Calculated properties

cubic titanium cobalt iridium arsenide (Ti4Co3IrAs4) in P-43m
functional: evGW0@r²SCAN
calculated lowest direct bandgap: 1.740 eV
median ħω of optical transitions: 4.197 eV

MgCdZn2Se4 in I-42m
functional: BEEF-vdW
calculated lowest direct bandgap: 1.274 eV

rhombohedral silver titanium chloride (Ag2TiCl6) in R-3, lattice parameters set to Ag2ZrCl6 values
functional: RS-DDH
calculated lowest direct bandgap: 3.077 eV

rhombohedral lanthanum titanium oxide (La4Ti3O12) in R-3, sheared by +5.4% between the [11-20] and [1-100] axes
functional: r2SCAN meta-GGA
calculated lowest direct bandgap: 3.276 eV
measured: unstrained La4Ti3O12 (R-3): band gap = 3.9 eV (powder, diffuse reflectance)

monoclinic C7H8N4Se in P2_1
functional: r²SCAN+rVV10
calculated lowest direct bandgap: 2.471 eV

hexagonal calcium nickel oxide (CaNiO3) in P6_3mc
functional: HSE06 hybrid DFT
calculated lowest direct bandgap: 3.330 eV
hole effective mass m_h* harmonically averaged over directions: 1.718 m0

orthorhombic indium gallium scandium nitride (In4GaScN6) in Pmm2
functional: DFT (PBEsol)
calculated lowest direct bandgap: 0.503 eV

monoclinic C5Cl3MnO5Sn in P2_1/c, +1% equibiaxial strain in (001)
functional: r²SCAN+rVV10
calculated lowest direct bandgap: 3.869 eV

monoclinic yttrium zinc tin nitride (Y2ZnSnN4) in Pm
functional: HSE06 hybrid DFT
calculated lowest direct bandgap: 1.160 eV

monoclinic Al5As4InP2 in Cm, lattice parameters set to InAl5P2Sb4 values
functional: GW (G0W0@PBEsol)
calculated lowest direct bandgap: 1.192 eV

Ba3Hf2S7 in I4/mmm, +1.2% shear strain between [110] and [001]
functional: HSE06 hybrid DFT
calculated lowest direct bandgap: 1.780 eV
strain energy E_s: 0.319 meV/atom
shear component of the stress tensor: 0.322 GPa

spinel Co2MgO4
functional: r2SCAN meta-GGA
remark: doubtful
calculated lowest direct bandgap: 1.724 eV